Calculated properties

TaC2 (tantalum carbide) (space group P6/mmm) by MS1 -> enthalpy of formation 1.53 eV atom⁻¹
KYS2 (potassium yttrium sulfide) (space group P6_3/mmc), fixed RbYS2 cell by TASK -> calculated VBM–CBM gap 3.78 eV [expt.: KYS2 (R-3m): band gap = 4.01 eV (doped, band edge in photoluminescence excitation)]